{"formula": "Ti5Al2C3 MAX phase", "xc": "HSE06", "volume [Å³/atom]": 13.0}
{"formula": "krypton", "sg": "Fm-3m, #225", "xc": "LDA", "volume [Å³/atom]": 37.8}
{"formula": "NbRuMo6", "sg": "P4/mmm, #123", "xc": "MS-B86bl", "computed band gap [eV]": 0.00}
{"formula": "Fe2Ga2S5", "sg": "P63/mmc, #194", "xc": "PBEsol+DMFT", "largest lasting moment of a d shell in the paramagnet [μB]": 0.708, "largest instantaneous moment of a d shell [μB]": 1.720, "mass enhancement of the quasiparticles": 1.880}
{"formula": "Li2MgSn", "sg": "F-43m, #216", "xc": "PET-OMat-S (machine-learned potential)", "volume [Å³/atom]": 19.5}
{"formula": "Co5Ir", "sg": "P4/mmm, #123", "case": "biaxial ε∥ = -1.5%, (001) plane", "xc": "MACE-MPA-0 (machine-learned potential)", "energy relative to the unstrained cell [meV/atom]": 4.885, "mean in-plane stress, positive in tension [GPa]": -4.722}
{"formula": "BaAu2", "sg": "P6/mmm", "xc": "r2SCAN", "elastic Debye temperature [K]": 144.0}
{"formula": "ZnSnP14", "sg": "Pnma", "case": "+1.5% uniaxial strain along [010]", "expt.": "unstrained ZnSnP14 (Pnma): band gap = 1.6 eV", "xc": "r2SCAN0", "computed smallest direct gap [eV]": 2.759}
{"formula": "Cu2InSn", "sg": "Pmmn", "case": "started as Pmmn", "xc": "PBEsol", "volume [Å³/atom]": 18.1}
{"formula": "AlB2N3", "sg": "Cm, #8", "case": "P = 1.5 GPa", "xc": "GLLB-SC", "remark": "doubtful", "hole mass (harmonic mean over directions) [m_e]": 1.103}
{"formula": "CoIn2", "sg": "Fddd, #70", "case": "+0.75% [001] uniaxial strain", "expt.": "unstrained CoIn2 (Fddd): volume = 18.46 Å³/atom (diffraction)", "xc": "MACE-MPA-0 (machine-learned potential)", "volume [Å³/atom]": 18.5}
{"formula": "AlInB8P6Sb4", "sg": "Pm, #6", "case": "-2% [010] uniaxial strain", "xc": "PBEsol", "energy relative to the unstrained cell [meV/atom]": 3.870, "uniaxial stress, positive in tension [GPa]": -3.548}
{"formula": "CoReO4", "sg": "Cmmm, #65", "xc": "LDA", "density of states within about 0.2 eV of the Fermi level [states/eV per atom]": 0.399}
{"formula": "Mn6AlGe", "sg": "P-6m2, #187", "xc": "HSE06", "remark": "not the ground state", "density of states within about 0.2 eV of the Fermi level [states/eV per atom]": 0.508, "spin polarisation near the Fermi level [%]": -52.57, "largest spin moment on one atom [μB]": 4.281}
{"formula": "InAl4N2P3", "sg": "R3m, #160", "xc": "SevenNet-0 (machine-learned potential)", "volume [Å³/atom]": 17.4}
{"formula": "Hf2TiPd4P4", "sg": "Pm, #6", "xc": "OFR2", "computed band gap [eV]": 0.00}
{"formula": "Ti8CoPd3", "sg": "P4/mmm, #123", "xc": "PBEsol", "energy of formation [eV/atom]": -0.42}
{"formula": "BeZnSi2As4", "sg": "P1, #1", "xc": "MACE-MPA-0 (machine-learned potential)", "transverse speed of sound in a polycrystal [km/s]": 2.943, "elastic Debye temperature [K]": 355.0}
{"formula": "SbH3", "sg": "Ama2", "xc": "sX-LDA", "remark": "doubtful: it relaxed to a cell whose proportions differ from the given one's by over 8%", "volume [Å³/atom]": 15.9}
{"formula": "CdMnSSe", "sg": "Pmm2, #25", "case": "using the CdZnSSe cell parameters", "xc": "r2SCAN", "net moment [μB/atom]": 1.25}
{"formula": "ordered SnS0.75Te0.25", "sg": "Amm2, #38", "xc": "PET-MAD-S 1.6 (machine-learned potential)", "remark": "doubtful: it relaxed to a cell whose proportions differ from the given one's by over 8%; without LO-TO splitting", "top optical phonon [cm-1]": 242}
{"formula": "ScPt2Ga", "sg": "Cmcm, #63", "xc": "MACE-MPA-0 (machine-learned potential)", "bulk modulus [GPa]": 142}
{"formula": "Ti3VS3Se5", "sg": "P3m1, #156", "xc": "rev-vdW-DF2", "density [g/cm³]": 4.685, "mean distance to the nearest neighbour [Å]": 2.496, "lattice constant a [Å]": 3.383, "lattice constant c [Å]": 24.51, "mean distance from the Ti site to its 6 nearest neighbours [Å]": 2.533}
{"formula": "CsClF6", "sg": "R-3m", "xc": "PBEsol", "elastic Debye temperature [K]": 128.1}
{"formula": "SrAg6Si2", "sg": "P4/mmm, #123", "xc": "r2SCAN", "bulk modulus [GPa]": 87}
{"formula": "BiTaSe4", "sg": "C2/m, #12", "xc": "rev-vdW-DF2", "lattice constant a [Å]": 13.61, "lattice constant b [Å]": 3.770, "lattice constant c [Å]": 6.997, "density [g/cm³]": 7.447, "mean distance to the nearest neighbour [Å]": 2.649, "β of the conventional cell [°]": 118.8}
{"formula": "pyrochlore bismuth stannate", "case": "+2% [110] uniaxial strain", "xc": "HSE06", "computed smallest direct gap [eV]": 4.149, "median energy of the optical transitions [eV]": 7.343}
{"formula": "Sr2Bi2O7", "sg": "Imma, #74", "xc": "SevenNet-0 (machine-learned potential)", "lowest optical phonon at the zone centre (negative if imaginary) [cm⁻¹]": 53.32}
{"formula": "ScTiPbN", "sg": "P-3m1, #164", "case": "P-3m1 chemical order, 0% hetero-pairs", "xc": "r2SCAN", "lattice constant a [Å]": 3.271, "lattice constant c [Å]": 14.07, "density [g/cm³]": 8.003, "mean distance to the nearest neighbour [Å]": 2.392}
{"formula": "Pb3CdSe4", "sg": "Amm2, #38", "case": "P = 3 GPa", "xc": "HSE06", "remark": "doubtful", "extinction coefficient at 589 nm": 1.220}
{"formula": "Mg10N4SeS3", "sg": "P1, #1", "xc": "HSE06", "bulk modulus [GPa]": 90}
{"formula": "Mn2IrCo3Ga2", "sg": "P-4m2", "xc": "mBEEF", "remark": "doubtful: it includes the strain energy of another functional's geometry", "energy of formation [eV/atom]": -0.39}